Computed values

tetragonal Al$_{2}$Ru [I4/mmm, tetragonal], (110) face, 17.8 Å slab
functional: DFT (PBE)
work function φ: 4.38 eV

rhombohedral BGaNP [R3m, rhombohedral], (11$\bar{2}$0) face, 6.4 Å slab
functional: HSE06@PBE
calculated energy band gap: 2.12 eV

monoclinic ordered In$_{0.5}$Al$_{0.5}$P$_{0.25}$As$_{0.75}$ [Cm, monoclinic], (010) face, 10.2 Å slab
functional: HSE06@PBE
CBM depth below vacuum: 4.05 eV

rhombohedral ordered InP$_{0.2}$As$_{0.4}$Sb$_{0.4}$ [R3m, rhombohedral], (11$\bar{2}$0) face, 6.7 Å slab
functional: DFT-LDA
CBM depth below vacuum: 4.56 eV

Ni4Fe3Pt [I4/mmm]
functional: DFT (PBEsol)
total magnetic moment per atom: 1.40 Bohr magnetons per atom

monoclinic S$_{2}$Se$_{2}$SnZr [Pm, monoclinic], two-dimensional (2D) nanosheet, 2L
functional: HSE06 hybrid DFT
calculated energy band gap: 0.17 eV

Cl$_{2}$Sr, (010)-cut slab, ≈13 Å thick, Cl → Br substitution at the outermost Cl sites
functional: revPBE+D3(BJ)
calculated min. direct gap: 4.902 eV

tetragonal GeO$_{4}$Ti [P$\bar{4}$2$_{1}$m, tetragonal], neutral Ge-site vacancy (VGe), 24-site supercell
functional: LAK
total spin moment m$_{s}$ of the cell: 3.999 Bohr magnetons
largest single-site spin moment (m$_{max}$): 0.876 Bohr magnetons

trigonal ordered In$_{0.5}$Al$_{0.5}$As$_{0.5}$Sb$_{0.5}$ [P3m1, trigonal], (11$\bar{2}$0) face, 10.8 Å slab
functional: HSE06 hybrid DFT
CBM depth below vacuum: 3.78 eV

GaAlO3 [R3]
functional: DFT (PBEsol)
unit-cell parameter a: 4.899 Å
c-axis lattice parameter: 13.81 Å

K2Y2SO3 [Pm]
functional: DFT (PBEsol)
remark: doubtful
average electron effective mass: 0.54 m_0

orthorhombic NTi$_{2}$ [Fddd, orthorhombic]
functional: DFT (PBEsol)
mean atomic volume: 12.3 A^3/atom
experiment: NTi2 (I41/amd): volume 12.58 Å³/atom (diffraction)

orthorhombic MoSi$_{8}$TaTiV [Pmm2, orthorhombic]
functional: r2SCAN meta-GGA
electronic density of states near the Fermi level (within about 0.4 eV): 0.425 states/eV per atom

lautite (AsCuS), (001) face, 8.1 Å slab
functional: PET-OMat-S (machine-learned potential)
surface energy σ: 0.91 J m-2

rock-salt PbSe
functional: WC
incompressibility: 53 GPa
experiment: bulk modulus 47.7 GPa (cubic, from elastic constants)

Ge-I, (111) face, hydrogen-terminated film, 10.0 Å thick
functional: HSE06 hybrid DFT
calculated min. direct gap: 1.019 eV